Computed values

| crystal | symmetry | system | functional | remark | result | observed |
|---|---|---|---|---|---|---|
| Pb3GeO8 | P2 | -1.5% biaxial strain in the (001) plane | r2SCAN | - | a-axis length 4.787 Å; unit-cell parameter b 5.759 Å; unit cell dimension c 5.386 Å; volumetric mass density 9.204 g/cm^3; average nearest-neighbour interatomic distance 1.993 Å; min. O–1NN distance 1.872 Å | - |
| Ni₇Co | Fm-3m | - | r2SCAN | - | a-axis length 6.969 Å; volumetric mass density 9.218 g/cm^3; average nearest-neighbour interatomic distance 2.464 Å | - |
| MgNi2Ga | Fm-3m | - | r2SCAN | - | a-axis length 5.850 Å; volumetric mass density 7.013 g/cm^3; average nearest-neighbour interatomic distance 2.533 Å | - |
| beta-V2O5 | P21/m | +2% biaxial strain in the (001) plane | r2SCAN+D3(BJ) | - | a-axis length 6.383 Å; unit-cell parameter b 3.620 Å; unit cell dimension c 6.891 Å; volumetric mass density 3.794 g/cm^3; average nearest-neighbour interatomic distance 1.708 Å; min. V–1NN distance 1.576 Å | V2O5 (beta, monoclinic high-pressure polymorph, P21/m): a = 7.114 Å (powder, crystal structure data from earlier work, on the paper's own axes); unstrained V2O5 (Pmmn): density 3.352 g/cm³ (295.8 K) |
| Ag₄Au₃ | Immm | [100] axis strained uniaxially by +0.75% | r2SCAN | - | a-axis length 2.926 Å; unit-cell parameter b 4.104 Å; unit cell dimension c 20.32 Å; volumetric mass density 13.92 g/cm^3; average nearest-neighbour interatomic distance 2.897 Å; min. Ag–1NN distance 2.890 Å | - |
| AlMn₂ | I4/mmm | +0.5% isotropic strain within the (110) plane | r2SCAN | - | a-axis length 2.777 Å; unit cell dimension c 8.845 Å; volumetric mass density 6.663 g/cm^3; average nearest-neighbour interatomic distance 2.395 Å; min. Al–1NN distance 2.509 Å; maximum first-shell bond length around aluminum 2.851 Å | - |
| C₂H₈N₆NiS₂ | P2₁/c | at a pressure of 2 GPa | r2SCAN+rVV10 | - | a-axis length 9.160 Å; unit-cell parameter b 6.629 Å; unit cell dimension c 5.683 Å; volumetric mass density 2.322 g/cm^3; average nearest-neighbour interatomic distance 1.205 Å; min. S–1NN distance 1.760 Å | C2H8N6NiS2 (P21/c): a = 9.381, c = 6.057 Å (293 K, X-ray diffraction, on the paper's own axes) |
| ordered Sn₁.₂₅Si₀.₇₅Pb | P3m1 | -1.5% isotropic strain within the (11-20) plane | r2SCAN | - | a-axis length 4.471 Å; unit cell dimension c 22.20 Å; volumetric mass density 6.426 g/cm^3; average nearest-neighbour interatomic distance 2.697 Å; min. Pb–1NN distance 2.689 Å; maximum first-shell bond length around lead 2.966 Å | - |
| AlNa₃F₆ | I4/mmm | - | HSE06 | - | a-axis length 6.132 Å; unit cell dimension c 7.727 Å; volumetric mass density 2.400 g/cm^3; average nearest-neighbour interatomic distance 1.930 Å; min. Na–1NN distance 2.045 Å; maximum first-shell bond length around sodium 2.310 Å | AlNa3F6 (cryolite, P21/c): density 2.95 g/cm³ |
| Co₂FeTi₂ | Immm | [001] axis strained uniaxially by +1% | PBEsol | - | a-axis length 3.851 Å; unit-cell parameter b 4.684 Å; unit cell dimension c 7.093 Å; volumetric mass density 6.995 g/cm^3; average nearest-neighbour interatomic distance 2.322 Å; min. Fe–1NN distance 2.287 Å | - |
| C₁₄H₁₄N₄O₆ | P-1 | - | HSE06+D3 | - | a-axis length 3.749 Å; unit-cell parameter b 7.428 Å; unit cell dimension c 12.34 Å; volumetric mass density 1.631 g/cm^3; average nearest-neighbour interatomic distance 1.134 Å; min. N–1NN distance 1.017 Å | a = 3.671, b = 7.603, c = 12.478 Å (single crystal, 100 K, single-crystal X-ray diffraction, on the paper's own axes) |
| Mn₂LaSi₂N | Cmmm | - | PBEsol | - | a-axis length 5.583 Å; unit-cell parameter b 5.590 Å; unit cell dimension c 5.326 Å; volumetric mass density 6.372 g/cm^3; average nearest-neighbour interatomic distance 2.240 Å; min. N–1NN distance 1.975 Å | - |
| AgMnTiS4 | Imma | - | r2SCAN | - | a-axis length 7.073 Å; unit-cell parameter b 7.193 Å; unit cell dimension c 10.78 Å; volumetric mass density 4.106 g/cm^3; average nearest-neighbour interatomic distance 2.414 Å; min. Mn–1NN distance 2.398 Å | - |
| 1T'-TaTe2 | C2/m | +1.5% biaxial strain in the (100) plane | r2SCAN+D3(BJ) | - | a-axis length 14.69 Å; unit-cell parameter b 3.717 Å; unit cell dimension c 9.585 Å; volumetric mass density 8.961 g/cm^3; average nearest-neighbour interatomic distance 2.739 Å; min. Ta–1NN distance 2.665 Å | TaTe2 (C2/m): a = 14.76, b = 3.63, c = 9.32 Å (X-ray diffraction at room temperature, on the paper's own axes); unstrained TaTe2 (monoclinic, C2/m): density 9.4 g/cm³ (298 K) |
| Hg₂Au₂Ca₃Sb₄ | P-3m1 | - | r2SCAN | - | a-axis length 4.678 Å; unit cell dimension c 15.81 Å; volumetric mass density 7.774 g/cm^3; average nearest-neighbour interatomic distance 2.914 Å | - |
| In₄PtIrBa₂ | Amm2 | - | r2SCAN | - | a-axis length 8.105 Å; unit-cell parameter b 4.515 Å; volumetric mass density 8.730 g/cm^3; average nearest-neighbour interatomic distance 2.894 Å | - |
| TeSeO₄ | Pmmn | - | rev-vdW-DF2 | - | a-axis length 6.781 Å; unit-cell parameter b 6.878 Å; unit cell dimension c 3.977 Å; volumetric mass density 4.844 g/cm^3; average nearest-neighbour interatomic distance 1.822 Å | TeSeO4 (Cc): density 4.927 g/cm³ (X-ray diffraction) |
| Fe9Ge | C2/m | - | PBEsol | - | a-axis length 11.95 Å; unit-cell parameter b 3.978 Å; unit cell dimension c 4.879 Å; volumetric mass density 8.553 g/cm^3; average nearest-neighbour interatomic distance 2.416 Å; cell angle beta (conventional cell) 105.7 degrees | Fe0.9Ge0.1 (α solid solution, Im-3m): density 7.97 g/cm³ (heat treated at 1000 C) |
| MoRu5 | Cmmm | at 1.5 GPa | r2SCAN | - | a-axis length 3.806 Å; unit-cell parameter b 11.49 Å; unit cell dimension c 3.804 Å; volumetric mass density 12.00 g/cm^3; average nearest-neighbour interatomic distance 2.672 Å; min. Ru–1NN distance 2.660 Å | - |
| Ga₅Co₂Tb₃Si₄ | Immm | - | PBE | - | a-axis length 3.973 Å; unit-cell parameter b 10.05 Å; unit cell dimension c 11.86 Å | - |
| InK₂H₅ | P4/mmm | - | PBEsol | - | a-axis length 5.945 Å; unit cell dimension c 3.891 Å; volumetric mass density 2.392 g/cm^3; average nearest-neighbour interatomic distance 2.165 Å | - |
| 4H-Ag | - | [11-20] axis strained uniaxially by +1% | r2SCAN | - | a-axis length 2.883 Å; unit cell dimension c 9.559 Å; volumetric mass density 10.33 g/cm^3; average nearest-neighbour interatomic distance 2.883 Å; min. Ag–1NN distance 2.883 Å; avg. transverse strain εT -0.421 % | unstrained Ag (Fm-3m): density 10490 kg/m³ (>99% pure); unstrained Ag (P63/mmc): a = 2.886, c = 10 Å (diffraction) |
| MoSeTe | Cm | -0.5% isotropic strain within the (100) plane | r2SCAN+rVV10 | - | a-axis length 28.14 Å; unit-cell parameter b 3.407 Å; unit cell dimension c 5.896 Å; volumetric mass density 7.248 g/cm^3; average nearest-neighbour interatomic distance 2.594 Å; min. Te–1NN distance 2.702 Å | - |
| Al₄N₂AsSb | Pmm2 | +2% isotropic strain within the (100) plane | r2SCAN | doubtful: the k-mesh, or the interpolation on it, may be too coarse | a-axis length 3.244 Å; volumetric mass density 4.149 g/cm^3; average nearest-neighbour interatomic distance 2.092 Å; min. Sb–1NN distance 2.613 Å; maximum first-shell bond length around antimony 2.783 Å; relative change in the (100) interplanar spacing -2.788 % | - |
| 9R-RuBaO₃ | R-3m | -1% isotropic strain within the (0001) plane | r2SCAN | - | a-axis length 5.696 Å; unit cell dimension c 21.70 Å; volumetric mass density 7.019 g/cm^3; average nearest-neighbour interatomic distance 2.160 Å; min. Ru–1NN distance 1.970 Å; maximum first-shell bond length around ruthenium 2.006 Å | unstrained RuBaO3 (9R, R-3m): a = 5.75, c = 21.6 Å (ceramic) |
| Ni₄Pt₂FeMn | Pmm2 | - | PBEsol | - | a-axis length 3.623 Å; unit-cell parameter b 3.667 Å; unit cell dimension c 7.269 Å; volumetric mass density 12.65 g/cm^3; average nearest-neighbour interatomic distance 2.523 Å; min. Ni–1NN distance 2.486 Å | - |
| Sc3TaCo4 | P4/mmm | +1% biaxial strain in the (001) plane | r2SCAN | - | a-axis length 3.104 Å; unit cell dimension c 12.45 Å; volumetric mass density 7.638 g/cm^3; average nearest-neighbour interatomic distance 2.643 Å; min. Ta–1NN distance 2.583 Å; maximum first-shell bond length around tantalum 2.583 Å | - |
| cubic perovskite AlLaO₃ | - | - | HSE06 | - | a-axis length 3.777 Å; volumetric mass density 6.594 g/cm^3; average nearest-neighbour interatomic distance 2.045 Å | a = 3.79 Å (perovskite, cubic perovskite cell); AlLaO3 (rhombohedral perovskite, R-3c): density 6.51 g/cm³ |
| CuPdRh₆ | C2/m | -0.75% isotropic strain within the (001) plane | r2SCAN | - | a-axis length 8.417 Å; unit-cell parameter b 11.30 Å; unit cell dimension c 7.623 Å; volumetric mass density 12.09 g/cm^3; average nearest-neighbour interatomic distance 2.640 Å; min. Pd–1NN distance 2.673 Å | - |
| V₂NiCoP₄ | P-3m1 | - | r2SCAN | - | a-axis length 3.275 Å; unit cell dimension c 10.93 Å; volumetric mass density 5.614 g/cm^3; average nearest-neighbour interatomic distance 2.297 Å | - |
| In2Al3P3S3 | Pmm2 | - | r2SCAN | - | a-axis length 3.910 Å; unit-cell parameter b 11.90 Å; unit cell dimension c 5.493 Å; volumetric mass density 3.246 g/cm^3; average nearest-neighbour interatomic distance 2.336 Å | - |
| LuLiS₂ | R-3m | -3% isotropic strain within the (0001) plane | HSE06 | - | a-axis length 3.711 Å; unit cell dimension c 18.70 Å; volumetric mass density 5.494 g/cm^3; average nearest-neighbour interatomic distance 2.649 Å; min. Lu–1NN distance 2.651 Å; maximum first-shell bond length around lutetium 2.651 Å | unstrained LuLiS2 (α-NaFeO2 type, R-3m): a = 3.813, c = 18.41 Å (X-ray diffraction) |